The (001) surface of BiAsS3 (Pnma) (19.5 Å film) was studied in r²SCAN, where its surface energy per unit area equals 0.16 J m-2. Within r²SCAN, the (110) surface of Cs2InCrI6 (Fm-3m) (8.3 Å film) (remark: not the ground state) is found to have a surface energy per unit area of 0.13 J m-2. As measured, LaGaO3 (Pnma) has a band gap of 4.4 eV. Within HSE, orthorhombic perovskite lanthanum gallium oxide is found to have a calculated energy band gap of 5.45 eV. BaAu2O2 (barium gold oxide) (I4_1/amd, tetragonal) was studied in HSE, where its calculated largest energy gap near the Fermi level equals 2.616 eV and its calculated highest occupied to lowest unoccupied eigenvalue gap equals 2.616 eV.